Within BEEF-vdW, the In4GaAsSb4 (100) surface (space group No. 119) (9.0 Å film) is found to have a theoretical band gap of 0.54 eV.

the HfTiCu (110) surface (space group No. 123) (8.6 Å film) was studied in DFT (PBEsol), where its theoretical band gap equals 0.00 eV.

the perovskite YVO3 (100) surface (space group No. 62) (5.6 Å film) was studied in hybrid DFT (HSE06), where its theoretical band gap equals 2.45 eV. Experimentally, bulk YVO3 (orthorhombic perovskite, G-type spin and C-type orbital order, Pnma) has a band gap of 1.5 eV (single crystal, 10 K, reflectivity with Kramers-Kronig analysis).

ZrMo2Se4Te2 (space group No. 8) was studied in HSE06+D3(BJ), where its theoretical band gap equals 0.00 eV.

Within DFT (LDA), the RuGa2 (001) surface (space group No. 70) (6.5 Å film) is found to have a theoretical band gap of 0.00 eV. Measurements on bulk RuGa2 (Fddd) find an optical gap of 0.85 eV (298 K).

CaCo2B2N (space group No. 139) was studied in PBEsol+SOC, where its theoretical band gap equals 0.00 eV.

Within r²SCAN+D4, the AgHgSI (010) surface (space group No. 19) (11.3 Å film) is found to have a theoretical band gap of 2.05 eV.

the Pd8SbSe2 (100) surface (space group No. 12) (13.9 Å film) was studied in hybrid DFT (HSE06), where its theoretical band gap equals 0.00 eV.

Within HSE06+D3(BJ), a freestanding sheet of GeP (germanium monophosphide) (space group No. 164) (1 layer) is found to have a theoretical band gap of 2.05 eV. Measurements on bulk GeP (C2/m) find a band gap of 0.9 eV.

Within DFT (r2SCAN), Ga4NP2As (space group No. 8) is found to have a theoretical band gap of 0.00 eV.

Within DFT (PBEsol), a (110)-oriented slab of YPd2Sn (about 7 Å thick, with Rh for the outermost Pd) is found to have a theoretical band gap of 0.00 eV.

Within PBEsol+DMFT, MgMn5Se6 (space group No. 189) is found to have a theoretical band gap of 2.17 eV.

Fe4Pt3Cu2 (space group No. 12) was studied in DFT (PBEsol), where its theoretical band gap equals 0.00 eV.

Within HSE03, orthorhombic YPdAl is found to have a theoretical band gap of 0.00 eV.

the Ba2Se3 (010) surface (space group No. 36) (17.6 Å film) was studied in HSE12, where its theoretical band gap equals 2.58 eV.

The (001) surface of TlTaSe3 (space group Pnma) (7.4 Å film) was studied in HISS, where its theoretical band gap equals 1.20 eV.

the InAl2NAs2 (11-20) surface (space group No. 156) (5.8 Å film) was studied in N12-SX, where its theoretical band gap equals 1.36 eV.

the PtPd3Ag2 (001) surface (space group No. 11) (8.4 Å film) was studied in DFT (r2SCAN), where its theoretical band gap equals 0.00 eV.

Within HSE06+D3, a sheet of HgTeSe2 (space group C2/m) (5 layers) is found to have a theoretical band gap of 1.13 eV.

Within HSE03, BaMnN3 (space group No. 63) is found to have a theoretical band gap of 0.00 eV.

A (110)-oriented slab of Hf2ZnIn (about 8 Å thick, with Al for the outermost In) was studied in DFT (LDA), where its theoretical band gap equals 0.00 eV.

Within DFT (LDA), the Ti2GaN (11-20) surface (space group No. 160) (7.4 Å film) is found to have a theoretical band gap of 0.00 eV.

the MgPb4S2Se3 (11-20) surface (space group No. 160) (4.2 Å film) was studied in DFT (PBEsol) (remark: doubtful: the cells may differ in a second way, such as a distortion that only some of them made, so their differences needn't come from the stated change), where its theoretical band gap equals 2.03 eV.

The (001) surface of Ag2Cu3Al (space group P2/m) (13.1 Å film) was studied in DFT (PBEsol), where its theoretical band gap equals 0.00 eV.

Within DFT (r2SCAN), the (100) surface of Y3IrO (space group Cmcm) (3.7 Å film) is found to have a theoretical band gap of 0.00 eV.

Within hybrid DFT (HSE06), LaNiAl4Ge2 (space group No. 166) is found to have a theoretical band gap of 0.00 eV.

Within DFT (PBEsol), the (101) surface of Au2ZnAt4 (space group I-42m) (17.1 Å film) is found to have a theoretical band gap of 0.69 eV.

The (010) surface of Ta2SnO6 (space group C2/m) (7.7 Å film) was studied in DFT (r2SCAN), where its theoretical band gap equals 2.91 eV.

Within rev-vdW-DF2, SnWMoSe6 (space group No. 8) is found to have a theoretical band gap of 0.00 eV.

the Ga3Al2P5 (100) surface (space group No. 5) (4.3 Å film) was studied in DFT (r2SCAN), where its theoretical band gap equals 1.06 eV.

In2AlPSb2 (space group No. 119) was studied in HISS+SOC, where its theoretical band gap equals 1.01 eV.

the Ti2Cu3Si (10-10) surface (space group No. 194) (8.4 Å film) was studied in hybrid DFT (HSE06), where its theoretical band gap equals 0.00 eV.